First-principles data

LDA predicts that PtNiGeSi in P2$_{1}$ has a density of states within about 0.2 eV of the Fermi level of 0.384 states/eV per atom.
PET-OMAD-S (machine-learned potential) predicts that CSi3 in P-4m2 (at 9 GPa) has a lowest optical phonon at the zone centre (negative if imaginary) of 202.7 cm⁻¹.
PBE predicts that Na$_{4}$RuIrO$_{6}$ in C2 (+1% uniaxial strain along [100]) has a calculated band gap of 0.27 eV.
PET-MAD-S 1.6+D3(BJ) (machine-learned potential) gives WMoS3Te in P3m1 (+3% biaxial strain in the (0001) plane) (remark: without LO-TO splitting) a highest zone-center phonon of 423 cm-1.
PET-OMat-S (machine-learned potential) predicts that Zn8Se7Te in R3m (+1.5% uniaxial strain along [0001], other dimensions held) has an energy relative to the unstrained cell of 1.764 meV/atom and a uniaxial stress, positive in tension of 1.514 GPa.
PET-OMat-S (machine-learned potential) predicts that FeMn$_{2}$Pt in Pmmm (remark: not the ground state) has a formation energy of -0.09 eV/atom.
TASK predicts that NaMnBi in P4/nmm (+1.5% biaxial strain in the (110) plane) has an electron effective mass of 1.33 m_e.
PET-OMAD-S (machine-learned potential) predicts that Pb5S3Se2 in R-3m (+4.5% biaxial strain in the (0001) plane, other dimensions held) has an energy relative to the unstrained cell of 34.12 meV/atom and a mean in-plane stress, positive in tension of 4.181 GPa.
PBE gives Zr$_{4}$CN$_{3}$ in Cmmm (-1% uniaxial strain along [001]) a volume of 12.3 Å³/atom.
MACE-MPA-0 (machine-learned potential) gives ordered Sn$_{2.25}$Ge$_{0.75}$O$_{4}$ in C222 a volume of 15.7 Å³/atom.
HSEsol predicts that Zr$_{3}$SiO$_{8}$ in P4/mmm (on the lattice of Zr3TiO8) has a calculated band gap of 1.62 eV.
PBE predicts that BaHf2O6Sr in No. 123 (remark: doubtful) has a hole mass (harmonic mean over directions) of 1.163 m_e.
PBEsol gives wurtzite SiC (-2.25% uniaxial strain along [11-20]) a lowest optical phonon at the zone centre (negative if imaginary) of 250.4 cm⁻¹, a mean electronic relative permittivity of 7.138 and a long-wavelength refractive index (mean over directions) of 2.672. Experiment gives unstrained SiC (2H, P63mc) a refractive index of 2.6686 (at 500 nm). Experiment gives unstrained SiC (P63mc) an electronic permittivity of 6.84 (along c, long-wavelength limit of Cauchy fit to measured indices).
PBEsol predicts that rutile PdO$_{2}$ has a volume of 10.7 Å³/atom.
PBEsol gives cubic CsPbCl$_{3}$ a volume of 35.5 Å³/atom. Experimentally, CsPbCl3 (Pm-3m) has a volume of 35.22 Å³/atom (diffraction).
PBEsol gives K$_{2}$NaGaAs$_{2}$ in Ibam (-1% biaxial strain in the (001) plane) a longest distance from Na to its first shell of neighbours of 3.415 Å and a strain normal to the (001) plane of 0.526 %.
PBE gives Sr$_{3}$Ti$_{2}$SnO$_{9}$ in P4/mmm a calculated band gap of 1.83 eV.
PBE0@PBE gives TlLuO2 in R-3m a calculated band gap of 2.86 eV.
LDA predicts that Cs$_{2}$Nb$_{2}$I$_{3}$Br$_{3}$ in Amm2 (+0.5% biaxial strain in the (001) plane) has a longest distance from Br to its first shell of neighbours of 2.743 Å and a strain normal to the (001) plane of -0.475 %.
GFN1-xTB (tight binding) gives GeSi$_{5}$ in Cm (+1.2% biaxial strain in the (001) plane) an energy relative to the unstrained cell of 3.147 meV/atom and a mean in-plane stress, positive in tension of 1.714 GPa.
PBEsol gives Ba$_{3}$ZrTi$_{2}$O$_{9}$ in P4mm (-1.2% uniaxial strain along [100]) a volume of 13.2 Å³/atom.
r2SCAN predicts that Lu$_{2}$GaAlO$_{6}$ in Cm has an electron effective mass of 0.38 m_e.
PBE predicts that NdZn$_{2}$Ge$_{2}$ in I4/mmm (at 0.5 GPa) has a density of states within about 0.2 eV of the Fermi level of 1.419 states/eV per atom, a spin polarisation near the Fermi level of 70.18 % and a largest spin moment on one atom of 3.166 μB.
PBE predicts that ordered Ga$_{0.5}$Al$_{0.5}$N in P3m1 (+2% biaxial strain in the (0001) plane, other dimensions held) has a mean distance to the nearest neighbour of 1.947 Å, a shortest distance from Al to its first shell of neighbours of 1.920 Å and a longest distance from Al to its first shell of neighbours of 1.955 Å.